First-principles data

With PBE+D3(BJ), we obtain for MoWS2Se2 (P-6m2) (-0.75% biaxial strain in the (0001) plane) a harmonic mean of the directional hole effective masses of 0.796 m₀, an E_strain of 1.833 meV per atom and a mean in-plane stress σ∥ (positive = tensile) of -2.010 GPa. With DFT (PBEsol), we obtain for orthorhombic NiPtFe2 (#47) (+3% (001) biaxial strain) a volume of 12.7 Å³/atom. Calculations on Ga4PAs3 (R3m) (-4.5% uniaxial strain along [0001]) with GFN1-xTB (tight binding) yield an E_strain of 15.32 meV per atom and a uniaxial stress σ (positive in tension) of -4.659 GPa. Calculations on orthorhombic Cd3Au2Ni3 (#47) (+1.6% (001) biaxial strain) with DFT (PBE) yield a longest Ni–neighbour distance in the first coordination sphere of 2.940 Å and a strain component in the direction normal to (001) of -1.993 %. Calculations on monoclinic SnCSi (#8) with DFT (PBE) yield a volume of 18.6 Å³/atom. Calculations on tetragonal SnZrSr2O6 (#123) (lattice fixed to that of Ba2ZrSnO6) with DFT-LDA yield a lowest zone-center optical phonon frequency (negative if imaginary) of -146.0 cm-1. With revTPSS, we obtain for monoclinic NiCoRu2Si8 (#8) (-1% uniaxial strain parallel to [001]) a density of states within about 0.4 eV of the Fermi energy of 0.288 states/eV per atom. With rigid-ion Morse (force field), we obtain for Ge3SiO8 (R-3) (-0.8% uniaxial strain along [1-100]) an E_strain of 0.573 meV per atom and a uniaxial stress σ (positive in tension) of -2.760 GPa. With SCAN, we obtain for beta-disodium disulfide (+3% (11-20) biaxial strain) (remark: doubtful) a harmonic mean of the directional hole effective masses of 1.002 m₀. Experimentally, unstrained CuO (C2/c) has a volume of 10.13 Å³/atom (diffraction). With DFT (PBE), we obtain for tetragonal copper monoxide (CuO) (#131) (+2.4% uniaxial strain parallel to [001]) a volume of 11.3 Å³/atom. Calculations on NbSn2S6 (P-3m1) with rVV10 yield a density of states within about 0.2 eV of the Fermi energy of 0.298 states/eV per atom. In the lab, unstrained Ba2ZrTiO6 (alloy, Pm-3m) shows a band gap of 3.3 eV (diffuse reflectance). Calculations on Ba2ZrTiO6 (P4mm) (-2.4% biaxial strain in the (001) plane) with PBEsol+U yield a calculated band gap of 2.27 eV. With PET-OMat-S (machine-learned potential), we obtain for orthorhombic Al2GaLa2As (#44) (+0.8% (001) biaxial strain) a volume of 24.2 Å³/atom. With DFT (PBE), we obtain for ZrTaSiGe (Pmm2) (at 16 GPa) a lattice constant a of 3.679 Å, a b of 7.519 Å, a length of lattice vector c of 4.593 Å, a density of 9.747 g/cm^3, an average nearest-neighbor distance of 2.612 Å and a minimum distance from Si to its nearest neighbors of 2.586 Å. With HSE06@PBE, we obtain for rhombohedral Al2SnSiO6 (#146) (lattice fixed to that of SnAl2GeO6) a calculated band gap of 3.02 eV. Calculations on orthorhombic AuLiS2 (#58) with DFT-LDA yield an effective mass of electrons of 0.69 m₀.